First-principles data

Formula; Space group; System; Method; Remark; Result; lab value
Sn2Ge2SeS2Te; Pm; under uniaxial strain of +1.6% in the [001] direction; LDA; -; hole mass (harmonic mean over directions) 0.393 m_e; -
Cd2FeClBr5; P3m1; (0001) in-plane biaxial strain of -0.75%; LDA; -; magnetic moment 0.44 μB/atom; -
CoPtCu2; P2/m; -; EAM (force field); -; "shear modulus (Hill average) 54.23 GPa; Young's modulus (Hill average) 147.2 GPa; Poisson's ratio (Hill average) 0.357; longitudinal speed of sound in a polycrystal 4.276 km/s; transverse speed of sound in a polycrystal 2.016 km/s; elastic Debye temperature 296.2 K"; -
cubic PbZrO3; Pm-3m; optimization started from an orthorhombic Pmmm cell; SevenNet-0 (machine-learned potential); -; volume 14.9 Å³/atom; PbZrO3 (Pbam): volume 14.27 Å³/atom (100 K, diffraction)
NaInTe2; I4/mcm; pressure: 1 GPa; PBEsol; -; hole mass (harmonic mean over directions) 0.438 m_e; -
AlAs; -; -; r2SCAN+D3(BJ); -; theoretical smallest direct gap 2.733 eV; smallest direct gap 3.03 eV (zincblende, 300 K, excitonic gap, photoluminescence)
WMoSe4; P-6m2; (0001) in-plane biaxial strain of +1.2%; HSE06; -; theoretical smallest direct gap 1.742 eV; unstrained WMoSe4 (alloy, P63/mmc): smallest direct gap 1.56 eV (optical absorption at room temperature)
tetragonal La4Ni3O10; -; under uniaxial strain of +1.5% in the [001] direction, other dimensions fixed; PBEsol; -; "mean distance to the nearest neighbour 2.077 Å; shortest distance from O to its first shell of neighbours 1.900 Å; longest distance from O to its first shell of neighbours 2.122 Å"; -
B2AsSb; P-4m2; +2% biaxial strain parallel to (001), zero out-of-plane strain; r2SCAN; without LO-TO splitting; highest zone-center phonon 650 cm-1; -
TaRu; P4/mmm; initial space group P4/mmm; PBE; -; "density of states within about 0.2 eV of the Fermi level 1.008 states/eV per atom; mean Fermi velocity 4.797 10⁵ m/s"; -
CdScS2Cl; P2/m; -; LDA; -; volume 21.2 Å³/atom; -
MnAs; P6_3/mmc; -; revTPSS; -; magnetic moment 1.36 μB/atom; saturation moment per atom 1.7 μB (NiAs type)
RuNi3Si2; P-3m1; -; PET-OMat-S (machine-learned potential); -; volume 11.5 Å³/atom; -
WZr4C5; R-3m; -; PBEsol; -; density of states within about 0.2 eV of the Fermi level 0.238 states/eV per atom; -
Sc2AlN3; Immm; -; PBE; -; volume 10.6 Å³/atom; -
Cs4CrPtF12; R-3m; -; PET-OMat-S (machine-learned potential); -; elastic constant C44 5.40 GPa; -
Sn3Ge4SeTe6; Cm; (001) in-plane biaxial strain of -3%; r2SCAN; -; "longest distance from Se to its first shell of neighbours 3.328 Å; strain normal to the (001) plane 4.333 %"; -
MnFe2Ni9; Cmmm; -; PBEsol; -; "density of states within about 0.4 eV of the Fermi level 0.828 states/eV per atom; spin polarisation near the Fermi level -34.15 %; largest spin moment on one atom 3.227 μB"; -
BaWO4; I4_1/a; pressure: 6 GPa; r2SCAN+rVV10; -; volume 15.3 Å³/atom; -
TiAl3O6; R3; (0001) in-plane biaxial strain of +2.25%; PBEsol; -; strain normal to the (0001) plane -1.542 %; -
ScNbSi2; Pmn2_1; (010) in-plane biaxial strain of -1.2%; PET-MAD-S 1.6 (machine-learned potential); -; "energy relative to the unstrained cell 4.097 meV/atom; mean in-plane stress, positive in tension -3.342 GPa"; -
Pt2Al3; P-3m1; -; EAM (force field); -; volume 16.4 Å³/atom; -
Co5CuSn2; Pmm2; -; PET-OMat-S (machine-learned potential); -; "shear modulus (Hill average) 45.46 GPa; Young's modulus (Hill average) 123.2 GPa"; -
InGa3As2Sb2; Pm; (001) in-plane biaxial strain of -2%; PBE; -; "energy relative to the unstrained cell 7.710 meV/atom; mean in-plane stress, positive in tension -2.151 GPa"; -